DFT results

hexagonal Li3Sb [P63/mmc]
functional: PBE0@PBE
calculated Eg (direct): 3.079 eV
experiment: Li3Sb (Fm-3m): smallest direct gap = 3.1 eV (film, optical)

monoclinic Al2 As3 Ga1 [Cm], Cd on the Al site (Cd_Al), 1 in 10
functional: DFT (PBE)
calculated width of the largest electronic gap close to EF: 1.208 eV
calculated electronic gap between occupied and empty levels: 0.000 eV

tetragonal Ga5 Mo2(100) [P4/mbm], 4.6 Å film
functional: DFT (PBE)
DOS within ~0.2 eV of EF: 0.464 states/eV per atom

Ge1 H1, neutral Ge monovacancy (V_Ge) in a sheet, 36-atom cell, Ge-rich
functional: optB86b-vdW
remark: doubtful: it includes the strain energy of another functional's geometry
formation enthalpy: 1.30 eV

orthorhombic N2 Ta1 W1 [Pmm2], Ru on the Ta site (Ru_Ta) (site 2 of 2), 1 in 6
functional: DFT (PBE)
DOS within ~0.4 eV of EF: 0.380 states/eV per atom

trigonal Cu2 Ga1 In1 O4 [P-3m1], Hg on the Ga site (Hg_Ga), 1 in 4
functional: DFT (PBEsol)
energy of substitution: 4.24 eV

orthorhombic Hf1 Pt1 Si2(010) [Pmc21], 20.4 Å film
functional: DFT (PBEsol)
surface energy per unit area: 2.67 J m-2

Cd4Zn3HgSe8 [Cm]
functional: PET-MAD-S 1.6 (machine-learned potential)
Hill shear modulus: 19.13 GPa
modulus of elasticity (Hill average): 51.11 GPa
frequency of the highest optical mode at Γ in the computed cell: 208.5 1/cm
ΔH_mix relative to CdHgSe2 (Pmn21) and CdZnSe2 (Pmn21): 3.716 meV/atom